Calculated properties

GGA-PBE run on Li10Be2O7 (P-1) finished: volume = 8.4 Å³/atom
r2SCAN+U+rVV10 run on FeWCl5 (C2/m) finished: volume = 23.6 Å³/atom; vs experiment: FeWCl5 (C2/c): volume 22.21 Å³/atom (298 K, diffraction)
r2SCAN+U run on AlCrV2O6 (R3) finished: volume = 9.6 Å³/atom
r²SCAN run on SrNiAl4 (Cmcm) finished: volume = 18.6 Å³/atom
GGA-PBE run on Sc4B5C11 (Pm) finished: volume = 9.0 Å³/atom
r²SCAN run on Pb4SbF11 (I4) finished: volume = 16.9 Å³/atom
r2SCAN+rVV10 run on NpOF2 (P6_3/mmc) finished: volume = 11.9 Å³/atom
r²SCAN run on Zr3Ti2Ir3 (P6_3/mcm) finished: volume = 17.8 Å³/atom
r2SCAN+U run on NiMnAl2O6 (R3) finished: volume = 9.0 Å³/atom
r²SCAN run on CsCl-type cobalt monosilicide, nonmagnetic calculation finished: volume = 10.3 Å³/atom
GGA-PBE run on Mn4B3C (Amm2) finished: volume = 8.2 Å³/atom
r2SCAN+U run on Cs2LiCr3F12 (R-3m) finished: volume = 15.0 Å³/atom